Simulation summary

| crystal | space group | case | method | remark | average volume per atom [A^3/atom] | expt. |
|---|---|---|---|---|---|---|
| nickel subsulfide | R32 | - | PET-OMAD-S (machine-learned potential) | - | 12.8 | volume = 13.50 Å³/atom (diffraction) |
| Mg4VN4 | P-43m | (110) biaxial strain, ε = -1.2% | DFT-PBEsol | - | 11.9 | - |
| Zr3VN4 | Pm-3m | +1% biaxial strain in the (001) plane | SevenNet-l3i5 (machine-learned potential) | - | 11.9 | - |
| Co4B3 | C2/c | - | PET-OMat-S (machine-learned potential) | - | 8.3 | - |
| Ba2Zn3O5 | Immm | at 4 GPa | PET-OMat-S (machine-learned potential) | - | 14.3 | - |
| Ba2InVO6 | P4/mmm | - | DFT-r2SCAN | - | 13.7 | - |
| calcium iridate | Cmcm | - | DFT-PBEsol | - | 11.2 | volume = 11.31 Å³/atom (293 K, diffraction) |
| ordered LiTa0.5Nb0.5O3 | R3 | ordered R3 structure with 23% unlike-atom pairs | DFT-PBEsol | - | 11.6 | - |
| RuAsP | Pmn21 | - | DFT-r2SCAN | - | 15.7 | - |
| MoFe6Co | P-6m2 | - | vdW-DF-cx | - | 10.7 | - |
| Co4NiSi10 | R-3m | +0.8% biaxial strain in the (10-10) plane | GFN1-xTB (tight binding) | - | 14.0 | - |
| Co7Cu3 | Amm2 | - | DFT-PBEsol | - | 10.6 | - |
| AuCuSn8 | C222 | -2% uniaxial strain along [100] | DFT-PBEsol | doubtful: the k-mesh, or the interpolation on it, may be too coarse | 24.0 | - |
| ordered W0.75Mo0.25S0.5Se1.5 | P3m1 | - | PET-OMAD-S+D3(BJ) (machine-learned potential) | - | 18.2 | - |
| Ag2CuAl2 | Immm | (001) biaxial strain, ε = +1% | EAM (force field) | doubtful: it relaxed to a cell whose proportions differ from the given one's by over 8% | 16.1 | - |
| beta-germanium nitride | - | - | DFT-PBEsol | - | 12.4 | - |
| Sr3AsSb | Pm-3m | at 0.5 GPa | revTPSS | - | 38.9 | - |
| zinc-blende GaP | F-43m | - | PET-OMAD-S (machine-learned potential) | - | 20.1 | volume = 20.24 Å³/atom (diffraction) |
| ordered InAs0.5Sb0.5 | P-4m2 | at 4.5 GPa | RPBE | - | 31.5 | - |
| GeSi2 | C2/m | - | PW91 | - | 21.8 | - |
| ordered AgGaS0.5Se1.5 | P3m1 | - | PBE+D3(BJ) | - | 24.7 | - |
| SnReSe4 | P-3m1 | - | rev-vdW-DF2 | - | 23.2 | - |
| tantalum pentoxide | Pmmn | - | DFT-PBEsol | - | 13.8 | Ta2O5 (Pmmm): volume = 12.73 Å³/atom (diffraction) |
| Li7TaO6 | R3 | uniaxial strain ∥ [0001]: +3% | PET-MAD-S 1.6 (machine-learned potential) | - | 9.3 | - |
| ordered Hf0.25Zr0.25Ti0.5O2 | C222 | - | SevenNet-0+D3(BJ) (machine-learned potential) | - | 13.0 | - |
| WTiO4 | I-4m2 | -1.5% biaxial strain in the (001) plane | rSCAN | - | 10.7 | - |
| ordered Sc0.5Ga0.5N | R-3m | (0001) biaxial strain, ε = +1% | DFT-PBEsol | - | 10.4 | - |
| SnIn2Se4 | I-4m2 | - | PET-OMat-S (machine-learned potential) | - | 27.5 | - |
| ordered CuIn0.5Ga0.5O2 | Pnnm | (100) biaxial strain, ε = +2% | DFT-PBE | - | 13.1 | - |
| beta-TaRu | - | - | DFT-r2SCAN | - | 15.8 | volume = 16.19 Å³/atom (diffraction) |
| HfWN2 | P-6m2 | - | DFT-PBEsol | - | 10.6 | - |
| ordered In0.5Al0.5N | R3m | uniaxial strain ∥ [0001]: +1.6% | revTPSS | - | 13.2 | - |